HSE03+SOC predicts that Cu2HgBr2I2 in P1 (remark: without LO-TO splitting) has a highest zone-center phonon of 146 cm⁻¹.

HSE12s predicts that the Ni-Au-Ga compound Ni₂AuGa in P4/mmm has a lowest optical phonon at the zone centre (negative if imaginary) of 92.55 cm⁻¹.

GW (G₀W₀@HSE06) predicts that the strontium magnesium tin nitride SrMg₃SnN₄ in Cm (+0.75% (001) biaxial strain) has a calculated smallest direct gap of 2.513 eV.

HSEsol predicts that L12 AgCu3 in Pm-3m (on the lattice of PdCu3) has a lowest optical phonon at the zone centre (negative if imaginary) of 144.2 cm⁻¹.

HSE06 hybrid DFT predicts that the Co-Al compound CoAl₂ in P4/mmm has a calculated band gap of 0.00 eV.

PET-OMat-S (machine-learned potential) predicts that Ag₃TaSSe₃ in R3m (-1.5% (0001) biaxial strain) has a volume of 29.7 Å³ per atom.

r2SCAN meta-GGA predicts that Ga₇P₃AsSb₃ in R3m has a calculated band gap of 0.00 eV.

PET-OMAD-S (machine-learned potential) gives MgTlAs in P4/nmm a volume of 24.7 Å³ per atom.

DFT-LDA gives the magnesium telluride MgTe₂ in I4/mcm a volume of 25.9 Å³ per atom. Experimentally, MgTe2 (Pa-3) has a volume of 28.89 Å³/atom (diffraction).

DFT-LDA predicts that the zinc lead phosphide ZnPbP₂ in I-42d (+2% (001) biaxial strain) has a lowest optical phonon at the zone centre (negative if imaginary) of 65.35 cm⁻¹.

r2SCAN-L predicts that InGa2AlP4 in P-42m has a volume of 21.6 Å³ per atom.

PET-OMAD-S (machine-learned potential) gives Pt₂SSe in P-4m2 (-3% [110] uniaxial strain, lateral dimensions fixed) a lowest optical phonon at the zone centre (negative if imaginary) of 96.81 cm⁻¹.